{"formula": "bcc molybdenum", "xc": "DFT-r2SCAN", "volume [Å³/atom]": 16, "experiment": "volume 15.58 Å³/atom (diffraction)"}
{"formula": "monoclinic GaAl2N3", "sg": "#8", "case": "-1% (001) biaxial strain", "xc": "DFT-PBE", "lattice constant a [Å]": 11.46, "lattice constant b [Å]": 3.126, "lattice constant c [Å]": 7.522, "density [g/cm³]": 4.222, "mean distance to the nearest neighbour [Å]": 1.904, "shortest distance from Al to its first shell of neighbours [Å]": 1.885}